Q: What does PBE0 give for InAl₂Sc₃N₆ [C2/m, no. 12] (+1.5% biaxial strain in the (001) plane)?
A: The calculated band-gap energy is 2.70 eV.

Task: estimate the GW (G0W0 from PBE) result for Ruddlesden-Popper Sr2SnO4 [I4/mmm].
Answer: calculated band-gap energy 4.20 eV
In the lab, Sr2SnO4 (Cmce) shows an optical gap of 4.6 eV (roughly, at an unstated temperature, by optical absorption).